sodium aluminum tin selenide NaAlSnSe4 in I-4, #82 by AM05 (remark: doubtful) => hole mass (harmonic mean over directions) 1.681 m_e
magnesium zinc oxide MgZnO2 in I4_1/amd, #141, (001) in-plane biaxial strain of -0.75% by DSH => calculated band gap 4.88 eV; vs expt.: Mg0.5Zn0.5O (alloy): band gap 4.5 eV (film)
Cd2HgZn2Te5 in R3m by HSE => volume 32.8 Å³ per atom
antifluorite magnesium silicide, (110) in-plane biaxial strain of +1% by PBEsol on HSE06 bands with spin–orbit coupling => electron mobility at 300 K (mean over directions) 486.2 cm²/(V s), electron mobility at 300 K (in the strained plane, on average) 530.0 cm²/(V s), electron mobility at 300 K (normal to the strained plane) 398.5 cm²/(V s), hole mobility at 300 K (mean over directions) 209.8 cm²/(V s), hole mobility at 300 K (in the strained plane, on average) 118.8 cm²/(V s), hole mobility at 300 K (normal to the strained plane) 391.9 cm²/(V s); vs expt.: unstrained Mg2Si (Fm-3m): electron mobility 405 cm²/(V s) (300 K, Hall mobility), hole mobility 65 cm²/(V s) (300 K, Hall mobility)
TiGeO4 in I-4m2, #119, (001) in-plane biaxial strain of +1% by GGA-PBEsol (remark: without LO-TO splitting) => highest zone-center phonon 717 cm⁻¹
AgBS2 in P2_1, #4 by HSE => calculated smallest direct gap 2.260 eV
TaNb3W2C3 in P3m1 by PET-MAD-S 1.6 (machine-learned potential) (remark: without LO-TO splitting) => highest zone-center phonon 620 cm⁻¹
La3Zn2Sn in P4/mmm by SG4 => density of states within about 0.2 eV of the Fermi level 0.915 states/eV per atom
platinum hafnium germanide Pt2HfGe2 in I4/mmm, #139 by HSE => density of states within about 0.2 eV of the Fermi level 0.330 states/eV per atom
magnesium cadmium zinc sulfide MgCdZn4S6 in P3m1, #156 by r²SCAN => volume 21.0 Å³ per atom
intermetallic ScAu4 in I4/m, #87, under uniaxial strain of +2.4% in the [110] direction by SG4 => density of states within about 0.2 eV of the Fermi level 0.272 states/eV per atom, energy relative to the unstrained cell 3.556 meV/atom, uniaxial stress, positive in tension 2.748 GPa
calcium zirconate in R3c, #161 by rigid-ion Morse (force field) => shear modulus (Hill average) 87.66 GPa, Young's modulus (Hill average) 227.0 GPa, elastic constant C11 314.6 GPa, elastic constant C12 138.1 GPa, elastic constant C13 137.2 GPa, elastic constant C33 227.4 GPa; vs expt.: CaZrO3 (Pnma): Young's modulus 180 GPa (ceramic)